When Mo1 Ni3 Pt4 (I4/mmm) (external pressure of 3 GPa) is calculated with DFT (r2SCAN), the mean atomic volume is 13.4 Å³/atom.

When Cs1 La1 O6 Sn2 (P4/mmm) (-1% [001] uniaxial strain) is calculated with SevenNet-0 (machine-learned potential), the mean atomic volume is 14.3 Å³/atom.

When Cu4 In1 Pd1 (F$\bar{4}$3m) is calculated with MACE-MPA-0 (machine-learned potential), the mean atomic volume is 14.0 Å³/atom.

We ran r2SCAN+D3(BJ) on Cl5 La2 Na2 Sb1 (I4/mmm) (external pressure of 2 GPa) and found that its mean atomic volume is 31.0 Å³/atom.

When Cu1 Ru1 Sc2 (Fm$\bar{3}$m) is calculated with hybrid DFT (HSE06), the mean atomic volume is 16.6 Å³/atom.

We ran r2SCAN+rVV10 on Pt1 Se6 Sn1 Ti1 (P312) (external pressure of 6 GPa) and found that its mean atomic volume is 21.2 Å³/atom.

When Al1 Pt8 (I4/mmm) (-1% [001] uniaxial strain) is calculated with DFT (r2SCAN), the mean atomic volume is 15.0 Å³/atom.

When ε-Fe2N-type W$_2$C is calculated with PET-OMAD-S (machine-learned potential), the mean atomic volume is 12.4 Å³/atom.

When Ag2 Si1 Te3 (Imm2) is calculated with DFT (r2SCAN), the mean atomic volume is 30.5 Å³/atom.

When B1 TiC is calculated with SCAN, the mean atomic volume is 10.1 Å³/atom. When it is measured, the volume is 10.13 Å³/atom (diffraction).

When Al1 B4 N5 (I$\bar{4}$m2) is calculated with PET-MAD-S 1.6+D3(BJ) (machine-learned potential), the mean atomic volume is 6.6 Å³/atom.

We ran SevenNet-0 (machine-learned potential) on Ba2MgSO6 (Fm-3m) and found that its mean atomic volume is 12.6 Å³/atom.

We ran DFT (PBEsol) on Ge3 Si4 Sn1 (Pmm2) (+4.5% (010) biaxial strain) and found that its mean atomic volume is 24.3 Å³/atom.

We ran vdW-DF2 on NaCdI3 (R-3) (+2% biaxial strain in the (0001) plane) and found that its mean atomic volume is 40.5 Å³/atom.

We ran PET-MAD-S 1.6 (machine-learned potential) on F6 Sr1 Zr1 (R$\bar{3}$) and found that its mean atomic volume is 21.6 Å³/atom.

When Al2 Co1 Ir2 Mn1 Ti2 (P$\bar{4}$m2) is calculated with DFT (r2SCAN) (remark: doubtful), the mean atomic volume is 13.4 Å³/atom.

When Ti3Mo5 (P4/mmm) (+1.2% biaxial strain in the (110) plane) is calculated with PET-OMat-S (machine-learned potential), the mean atomic volume is 16.0 Å³/atom.

We ran TM on Mn2 P1 Rh3 (P$\bar{3}$m1) and found that its mean atomic volume is 13.2 Å³/atom.

We ran DFT-LDA on S1 Te2 Zn3 (P3m1) and found that its mean atomic volume is 24.9 Å³/atom.

When Mg3TeSe2 (Immm) (-2% biaxial strain in the (010) plane) is calculated with WC, the mean atomic volume is 21.9 Å³/atom.

We ran CHGNet 0.3.0 (machine-learned potential) on SrCaFeGeO6 (F-43m) and found that its mean atomic volume is 11.6 Å³/atom.

We ran DFT-LDA on Al4 Ir2 Mn1 (R$\bar{3}$m) and found that its mean atomic volume is 14.3 Å³/atom.

We ran DFT (r2SCAN) on Al1 Cd1 S2 Sc1 Te2 (C2) and found that its mean atomic volume is 30.1 Å³/atom.

We ran MACE-MPA-0 (machine-learned potential) on Rh6 Sb1 Ta1 (P4/mmm) and found that its mean atomic volume is 15.1 Å³/atom.